compound & space group & system & method & remark & result & expt. \\
\hline
diantimony trisulfide (Sb$_{2}$S$_{3}$) & P-1 & - & DFT (LDA) & - & computed band gap 1.42 eV & Sb2S3 (orthorhombic stibnite, Pnma): band gap 1.7 eV (single crystal, optical absorption) \\
dehydroxylated pyrophyllite (Al$_{2}$Si$_{4}$O$_{11}$) & P-1 & under uniaxial strain of +1.5% in the [010] direction & rVV10 & without LO-TO splitting & highest phonon wavenumber at q = 0 (without LO–TO splitting) 1069 cm-1 & - \\